DFT results

Compound  Space group  Functional  Volume [Å³ per atom]  expt.
ThOs2B2  Fddd  r2SCAN meta-GGA  15  -
tetragonal MgAcSi  P4/nmm  r2SCAN meta-GGA  26  -
Pd6SiSb2  P-62m  r2SCAN meta-GGA  16  -
hexagonal Al4ThLa  P6/mmm  r2SCAN meta-GGA  25  -
hexagonal Sc2CuCsO4  P-6m2  r2SCAN+rVV10  14  -
tetragonal MnCoSr2O6  P4/mmm  r2SCAN+U  11  -
K2Cu9S6  C2  r2SCAN meta-GGA  17  -
monoclinic Sn17NiOSe35  Cm  r2SCAN+rVV10  26  -
C15 LaRu2  Fd-3m  r2SCAN meta-GGA  19  volume 19.10 Å³/atom (diffraction)
orthorhombic AlYCaBaPo5  Cmc2_1  r2SCAN meta-GGA  36  -
cubic MgO2 (magnesium peroxide)  Pa-3  r2SCAN meta-GGA  9  -
matlockite-type barium fluorochloride  -  vdW-DF-cx  23  volume 23.25 Å³/atom (diffraction)
rhombohedral Pd4Y3  R-3  r2SCAN meta-GGA  21  -
orthorhombic GeI2 (germanium diiodide)  Pmmn  r2SCAN+D4  37  GeI2 (P-6m2): volume 32.94 Å³/atom (diffraction)
rhombohedral Ir3La  R-3m  r2SCAN meta-GGA  19  -
Rb2CaZnH6  Fm-3m  r2SCAN meta-GGA  15  -